DFT (LDA) predicts that cubic TiTaRu<sub>2</sub> (Fm-3m) has a mean Fermi velocity of 3.364 10⁵ m/s.
DFT-PBE gives rhombohedral ordered Ga<sub>0.75</sub>Al<sub>0.25</sub>N (R-3m) ((0001)-plane biaxial strain: +1.5%) a volume of 9.7 Å³ per atom.
DFT-PBE gives NaLiTa2O6 (Pmm2) a volume of 12.7 Å³ per atom.
DFT-PBEsol gives monoclinic BaPbN<sub>2</sub>C<sub>2</sub>S<sub>2</sub>Cl<sub>2</sub> (Pm) a calculated smallest direct gap of 2.927 eV.
DFT-PBE gives tetragonal TiTa<sub>3</sub>O<sub>8</sub> (P4/mmm) a density of 9.643 g/cm³, a mean distance to the nearest neighbour of 2.113 Å, a lattice constant a of 3.525 Å, a lattice constant c of 9.960 Å and a mean distance from the Ti site to its 8 nearest neighbours of 2.189 Å.
PBE+D3(BJ) predicts that monoclinic ordered HfSe<sub>1.5</sub>Te<sub>0.5</sub> (Cm) (Cm-ordered) has a volume of 25.5 Å³ per atom.
DFT-PBEsol predicts that GeZr2O6 (C2) has a mean electron effective mass of 0.70 electron masses.
r2SCAN+rVV10 gives TaSnS4 (P-6m2) (remark: without LO-TO splitting) a highest zone-center phonon frequency of 392 cm⁻¹.
DFT-PBEsol gives rhombohedral diiron trioxide (Fe<sub>2</sub>O<sub>3</sub>) (R-3c) ((0001)-plane biaxial strain: -1%) a lattice constant a of 4.681 Å, a lattice constant c of 13.43 Å, a density of 6.242 g/cm³, a mean distance to the nearest neighbour of 1.873 Å, a shortest distance from O to its first shell of neighbours of 1.873 Å and a longest distance from O to its first shell of neighbours of 1.948 Å. Experimentally, unstrained Fe2O3 (R-3c) has a density of 5.12 g/cm³ (given as specific gravity). Experimentally, unstrained Fe2O3 (corundum, R-3c) has a = 5.035, c = 13.72 Å.
DFT-PBEsol predicts that rhombohedral ordered InP<sub>0.75</sub>As<sub>0.25</sub> (R-3m) ((10-10)-plane biaxial strain: -1.6%) has a calculated band gap of 0.00 eV.
DFT (LDA) predicts that monoclinic IrRhCo<sub>2</sub> (P2/m) (remark: doubtful) has a mean Fermi velocity of 2.210 10⁵ m/s.
DFT-PBE gives tetragonal PbHfO<sub>2</sub>S (P4/mmm) (7.5 GPa) a volume of 16.6 Å³ per atom.
DFT (LDA) gives rhombohedral BeMg<sub>3</sub>Hg<sub>3</sub>Te<sub>7</sub> (R3m) (remark: doubtful: the gap is so narrow that the bands may be inverted) a mean electron effective mass of 0.04 electron masses.
DFT (LDA) predicts that hexagonal InScO<sub>3</sub> (P6<sub>3</sub>/mmc) (remark: without LO-TO splitting) has a highest zone-center phonon frequency of 654 cm⁻¹.
DFT-PBEsol gives tetragonal TiNbRu<sub>2</sub> (P4/mmm) a density of states within about 0.2 eV of the Fermi level of 0.751 states/eV per atom, a mean Fermi velocity of 3.541 10⁵ m/s, a Drude plasma energy (mean over directions) of 4.838 eV, a Drude plasma energy (in the basal plane) of 5.175 eV, a Drude plasma energy (along c) of 4.081 eV and a resistivity times mean free path, ρλ (mean over directions) of 9.885 10⁻¹⁶ Ω m².
DFT-r2SCAN predicts that C1b MnPtSn has a volume of 19.9 Å³ per atom. Experiment gives it a volume of 20.47 Å³/atom (diffraction).
MACE-MPA-0 (machine-learned potential) gives tetragonal ordered W<sub>0.5</sub>Mo<sub>0.5</sub>O<sub>3</sub> (P4mm) (+1.6% uniaxial deformation along [100], cell otherwise fixed) an energy relative to the unstrained cell of 3.270 meV/atom and a uniaxial stress, positive in tension of 4.454 GPa.
DFT-PBE gives In4Ga3Sb6As (R3m) a volume of 33.2 Å³ per atom.
DFT-PBEsol predicts that alpha-lithium metagallate (R-3m) (under uniaxial strain of -1.2% in the [11-20] direction) has a lowest optical phonon at the zone centre (negative if imaginary) of 205.0 cm⁻¹, a mean electronic relative permittivity of 3.723 and a long-wavelength refractive index (mean over directions) of 1.929. In experiments on unstrained LiGaO2 (Pna21), the electronic permittivity is 2.931 (along b, ellipsometry) and the refractive index is 1.7835 (single crystal, at 470 nm, middle principal value).
DFT-PBEsol gives trigonal Sn<sub>7</sub>Si<sub>5</sub> (P3m1) a formation energy of 0.19 eV per atom.
PET-OMat-S (machine-learned potential) gives orthorhombic TiMoCoAl (Pmmm) (ε<sub>biax</sub> = +3% in the (010) plane, all other strains zero) an energy relative to the unstrained cell of 27.24 meV/atom and a mean in-plane stress, positive in tension of 9.726 GPa.
DFT-PBE gives cubic ScCoTe (P-43m) (remark: doubtful) a density of states within about 0.4 eV of the Fermi level of 0.609 states/eV per atom.
rev-vdW-DF2 gives 1T-HfSe2 (P-3m1) (+1.5% biaxial strain in the (0001) plane) a mean electron effective mass of 0.50 electron masses.
DFT-PBE predicts that rhombohedral Y<sub>3</sub>Co<sub>2</sub>Ni<sub>7</sub> (R-3m) has a formation energy of -0.34 eV per atom.
r2SCAN+D4 gives trigonal ordered InP<sub>0.5</sub>As<sub>0.5</sub> (P3m1) a lowest optical phonon at the zone centre (negative if imaginary) of 49.87 cm⁻¹.
DFT-r2SCAN gives CuAl2SiO6 (P-6m2) (at 3 GPa) a density of states within about 0.2 eV of the Fermi level of 0.109 states/eV per atom.
DFT-PBE gives NiAs-type MnSb (P63/mmc) (-1% biaxial strain in the (0001) plane) a lattice constant a of 4.052 Å, a lattice constant c of 5.634 Å, a density of 7.325 g/cm³, a mean distance to the nearest neighbour of 2.731 Å, a shortest distance from Mn to its first shell of neighbours of 2.731 Å and a longest distance from Mn to its first shell of neighbours of 2.817 Å. Experiment gives unstrained MnSb (NiAs type, P63/mmc) a = 4.12, c = 5.78 Å (composition may deviate from nominal). Experiment gives unstrained MnSb (P63/mmc) a density of 6.9 g/cm³.
MACE-MPA-0 (machine-learned potential) gives cubic NaSr<sub>2</sub>O<sub>6</sub>I (Fm-3m) a volume of 13.9 Å³ per atom.
PET-OMat-S (machine-learned potential) gives tetragonal TeO<sub>2</sub>Se (P4/mmm) a bulk modulus of 57 GPa.
DFT-PBE gives B2 PtAl (Pm-3m) (+0.75% biaxial strain in the (001) plane) a volume of 14.8 Å³ per atom.
DFT-PBEsol predicts that monoclinic Sc<sub>2</sub>Y<sub>2</sub>Al<sub>3</sub>N<sub>7</sub> (Cm) has a formation energy of -1.52 eV per atom.
r2SCAN+D3(BJ) gives hexagonal K<sub>3</sub>Ag<sub>3</sub>Bi<sub>2</sub> (P-6m2) a volume of 30.4 Å³ per atom.